Computed values

HSE06@PBE predicts that a neutral S vacancy (next to 4 Zn) in CdHgZn2S4 (space group P3m1) (32-atom cell) has a calculated largest spacing between adjacent energy levels near the Fermi level of 1.766 eV and a calculated energy of the lowest unoccupied state relative to the highest occupied state of 1.766 eV.
PBE0 gives hexagonal BN (space group No. 187) a calculated largest spacing between adjacent energy levels near the Fermi level of 6.405 eV and a calculated energy of the lowest unoccupied state relative to the highest occupied state of 6.405 eV. In experiments on it, the optical gap is 6.04 eV (deep-UV cryogenic micro-photoluminescence of the exciton).
revPBE gives a Sn_Al center in rhombohedral BiAlO3 (dopant: Sn, 25%) a calculated largest spacing between adjacent energy levels near the Fermi level of 2.768 eV and a calculated energy of the lowest unoccupied state relative to the highest occupied state of 0.000 eV.
SCAN gives NaLiNb2O6 (space group R3) a calculated largest spacing between adjacent energy levels near the Fermi level of 3.536 eV and a calculated energy of the lowest unoccupied state relative to the highest occupied state of 3.536 eV.
PBE+D3(BJ) gives tetragonal K5Te3 (space group No. 87) a calculated largest spacing between adjacent energy levels near the Fermi level of 0.260 eV and a calculated energy of the lowest unoccupied state relative to the highest occupied state of 0.260 eV.
HSE06 hybrid DFT predicts that a Bi_S center (site 2 of 2) in trigonal Mg3S2Se (space group No. 156) (substituted fraction x = 1/8) has a calculated largest spacing between adjacent energy levels near the Fermi level of 1.318 eV, a calculated energy of the lowest unoccupied state relative to the highest occupied state of 0.000 eV, a net spin magnetisation per cell of 1 μB and a maximum spin magnetic moment on a single atom of 0.384 μB.
HSE06@PBE gives an In_Ga (q = 0) center in trigonal InGaAlN3 (space group No. 156) (24-atom supercell, -1.5% in-plane biaxial strain, (0001)-oriented in the ordered crystal's frame) a calculated largest spacing between adjacent energy levels near the Fermi level of 1.786 eV and a calculated energy of the lowest unoccupied state relative to the highest occupied state of 1.786 eV.
PBE+D3 gives trigonal In3GaSe3S (space group No. 156) a calculated largest spacing between adjacent energy levels near the Fermi level of 0.554 eV and a calculated energy of the lowest unoccupied state relative to the highest occupied state of 0.554 eV.
HSE06@PBE predicts that a V_O (q = 0) center (site 2 of 2) in rhombohedral GaAl3O6 (space group No. 146) (supercell size: 40 atoms) has a calculated largest spacing between adjacent energy levels near the Fermi level of 4.043 eV and a calculated energy of the lowest unoccupied state relative to the highest occupied state of 4.043 eV. In experiments on GaAl3O6 (alloy, R-3c), the band gap is 7.88 eV (film, XPS energy-loss onset).
HSE06@PBE gives a Te_Se center (next to 3 Mo) in trigonal MoWS2Se2 (space group No. 156) (substituted fraction x = 1/8) a calculated largest spacing between adjacent energy levels near the Fermi level of 1.021 eV and a calculated energy of the lowest unoccupied state relative to the highest occupied state of 1.021 eV. Measurements on MoWS2Se2 (alloy, P63/mmc) find an optical gap of 1.74 eV (nanostructure, UV-Vis absorbance).
mBJ gives Ge substituting for P in SrZnPF (space group P4/nmm) (1 in 8) a calculated largest spacing between adjacent energy levels near the Fermi level of 1.378 eV and a calculated energy of the lowest unoccupied state relative to the highest occupied state of 0.000 eV.
DFT (PBE) gives a 2D sheet of Sn2PtS4Se2 a calculated largest spacing between adjacent energy levels near the Fermi level of 1.471 eV and a calculated energy of the lowest unoccupied state relative to the highest occupied state of 1.471 eV.
DFT-LDA predicts that a Hg_Ga center in orthorhombic Ga2AlAs3 (space group No. 44) (substituted fraction x = 1/10) has a calculated largest spacing between adjacent energy levels near the Fermi level of 0.512 eV and a calculated energy of the lowest unoccupied state relative to the highest occupied state of 0.000 eV.
r2SCAN meta-GGA gives a Cd_Sc center in orthorhombic Sc2GaN3 (space group No. 36) (substituted fraction x = 1/12) a calculated largest spacing between adjacent energy levels near the Fermi level of 1.824 eV and a calculated energy of the lowest unoccupied state relative to the highest occupied state of 0.000 eV.
r2SCANh+D4 predicts that a Cd_Ga center (site 1 of 3) in trigonal InGa3Se3S (space group No. 156) (dopant: Cd, 16.7%) has a calculated largest spacing between adjacent energy levels near the Fermi level of 0.539 eV and a calculated energy of the lowest unoccupied state relative to the highest occupied state of 0.000 eV.
HSE06 hybrid DFT predicts that wurtzite LiI (with -1.2% equibiaxial strain applied parallel to (0001)) has a calculated largest spacing between adjacent energy levels near the Fermi level of 5.404 eV and a calculated energy of the lowest unoccupied state relative to the highest occupied state of 5.404 eV. In the lab, LiI (P63mc) shows an optical gap of 6.12 eV (film, exciton spectrum).
mBJ gives Te substituting for P in wurtzite BP (space group P63mc) (1 in 18) a calculated largest spacing between adjacent energy levels near the Fermi level of 1.871 eV and a calculated energy of the lowest unoccupied state relative to the highest occupied state of 0.000 eV. In experiments on undoped BP (F-43m), the band gap is 2.0 eV (300 K).
HSE06 hybrid DFT gives cubic Cs4I3Br (space group No. 229) a calculated largest spacing between adjacent energy levels near the Fermi level of 4.768 eV and a calculated energy of the lowest unoccupied state relative to the highest occupied state of 4.768 eV.
DFT (PBEsol) gives N substituting for O (site 2 of 2) in BaSrTi2O6 (space group I4mm) (8.33% N) a calculated largest spacing between adjacent energy levels near the Fermi level of 0.894 eV and a calculated energy of the lowest unoccupied state relative to the highest occupied state of 0.000 eV. As measured, Ba0.5Sr0.5TiO3 (alloy, Pm-3m) has an optical gap of 3.2 eV (film, spin-coated at 8000 rpm on Si(100), annealed 850 C, reflectance Tauc plot).
PBE0 gives α-Si3N4 a calculated largest spacing between adjacent energy levels near the Fermi level of 6.857 eV and a calculated energy of the lowest unoccupied state relative to the highest occupied state of 6.857 eV. In experiments on it, the optical gap is 5.6 eV (powder, diffuse reflectance edge).
DFT-LDA gives a Bi_Cd center (site 1 of 3) in trigonal CdZnTe2 (space group No. 156) (substituted fraction x = 1/9) a calculated largest spacing between adjacent energy levels near the Fermi level of 0.681 eV and a calculated energy of the lowest unoccupied state relative to the highest occupied state of 0.000 eV.
rev-vdW-DF2 gives a V_Ge (q = 0) center in tetragonal GeO (space group No. 129) (supercell size: 32 atoms) a calculated largest spacing between adjacent energy levels near the Fermi level of 1.341 eV and a calculated energy of the lowest unoccupied state relative to the highest occupied state of 0.000 eV.
r2SCANh gives α-MnSO4 a calculated largest spacing between adjacent energy levels near the Fermi level of 4.146 eV, a calculated energy of the lowest unoccupied state relative to the highest occupied state of 4.146 eV and a maximum spin magnetic moment on a single atom of 4.619 μB. When MnSO4 (Cmcm) is measured, the ordered moment is 4.8 μB (orthorhombic, for Mn, 4.2 K).
HSE06@PBE gives a V_Se (q = 0) center in rhombohedral Zn4S2SeTe (space group No. 160) (supercell size: 32 atoms) a calculated largest spacing between adjacent energy levels near the Fermi level of 1.216 eV and a calculated energy of the lowest unoccupied state relative to the highest occupied state of 1.216 eV.
SCAN predicts that hexagonal LiMnF3 (space group No. 182) (remark: not the ground state) has a calculated largest spacing between adjacent energy levels near the Fermi level of 3.015 eV and a calculated energy of the lowest unoccupied state relative to the highest occupied state of 3.015 eV.
PW91 gives a Sc_Ca center in rhombohedral CaPbS2 (space group No. 166) (substituted fraction x = 1/7) a calculated largest spacing between adjacent energy levels near the Fermi level of 1.704 eV and a calculated energy of the lowest unoccupied state relative to the highest occupied state of 0.000 eV.
PBE0@PBE predicts that a neutral Ge-on-Si antisite in Ge3Si (space group R-3m) (72-atom cell) has a calculated largest spacing between adjacent energy levels near the Fermi level of 1.554 eV and a calculated energy of the lowest unoccupied state relative to the highest occupied state of 1.554 eV.
DFT (PBEsol) predicts that a neutral Ta-on-Nb antisite in MgTaNbO6 (space group P42nm) (36-atom cell) has a calculated largest spacing between adjacent energy levels near the Fermi level of 2.564 eV and a calculated energy of the lowest unoccupied state relative to the highest occupied state of 2.564 eV.
r2SCAN+D3(BJ) gives a P_Se center in trigonal Se (dopant: P, 5.56%) a calculated largest spacing between adjacent energy levels near the Fermi level of 0.419 eV and a calculated energy of the lowest unoccupied state relative to the highest occupied state of 0.000 eV. Experiment gives undoped Se (P3121) a band gap of 1.85 eV.
B3LYP predicts that K4Ta2Sb2O11N (space group P4mm) (middle pair) (remark: doubtful) has a calculated largest spacing between adjacent energy levels near the Fermi level of 1.948 eV.
PBE0 gives a Fe_Zn center (site 3 of 5) in monoclinic MgZn5O6 (space group No. 8) (dopant: Fe, 6.67%) a calculated largest spacing between adjacent energy levels near the Fermi level of 1.742 eV, a calculated energy of the lowest unoccupied state relative to the highest occupied state of 1.213 eV, a net spin magnetisation per cell of 4 μB and a maximum spin magnetic moment on a single atom of 3.280 μB.
HSE06 hybrid DFT predicts that a Cd_Te (q = 0) center in monoclinic Cd4S2SeTe (space group No. 6) (supercell size: 32 atoms) has a calculated largest spacing between adjacent energy levels near the Fermi level of 0.865 eV and a calculated energy of the lowest unoccupied state relative to the highest occupied state of 0.810 eV.